When C₅Si₄Sn (R3m) is calculated with PET-MAD-S 1.6 (machine-learned potential), the volume is 11.5 Å3/atom.
When CdCoO₂ (P4̄m2) (-0.5% [110] uniaxial strain) is calculated with PBEsol, the volume is 13.4 Å3/atom.
We ran SevenNet-0 (machine-learned potential) on Fe14CoNi (Cmmm) (+1% biaxial strain in the (001) plane) and found that its volume is 11.8 Å3/atom.
When CN₂Nb₂W (Immm) is calculated with PBE, the volume is 10.7 Å3/atom.
We ran WC on Cu₆Pt (R3̄m) (under 10 GPa pressure) and found that its volume is 11.5 Å3/atom.
We ran PBE on Fe₃Ni₅ (Pmm2) (ε_biax = +1% in the (001) plane) and found that its volume is 11.4 Å3/atom.
When chalcopyrite zinc germanium diarsenide (I4̄2d) (-2% [001] uniaxial strain) is calculated with CHGNet 0.3.0 (machine-learned potential), the volume is 23.8 Å3/atom. In the lab, unstrained ZnGeAs2 (I-42d) shows a volume of 22.40 Å³/atom (diffraction).
When B1 yttrium monobismuthide is calculated with LDA, the volume is 29.5 Å3/atom.
When SiC (carborundum) (P6̄m2) is calculated with non-SCC DFTB (tight binding), the volume is 11.6 Å3/atom. In the lab, SiC (R3m) shows a volume of 10.33 Å³/atom (diffraction).
We ran PET-OMat-S (machine-learned potential) on GeHfSiZr (Pmmm) and found that its volume is 18.6 Å3/atom.
We ran PBEsol on α-trilithium antimonide and found that its volume is 19.3 Å3/atom. When Li3Sb (P63/mmc) is measured, the volume is 19.88 Å³/atom (diffraction).
When tetragonal BaTiO3 (P4mm) is calculated with SevenNet-0 (machine-learned potential), the volume is 13.6 Å3/atom. Measurements on it find a volume of 12.86 Å³/atom (diffraction).
When cubic Laves phase LaAl2 (Fd-3m) is calculated with PET-MAD-S 1.6 (machine-learned potential), the volume is 22.6 Å3/atom.
We ran r²SCAN+D4 on MgNaP (P4/nmm) and found that its volume is 20.9 Å3/atom.
We ran PET-MAD-S 1.6 (machine-learned potential) on rock-salt ScAs (Fm-3m) and found that its volume is 20.6 Å3/atom. As measured, it has a volume of 20.39 Å³/atom (diffraction).
When SrCdO2 (P4/mmm) is calculated with PBEsol, the volume is 15.6 Å3/atom.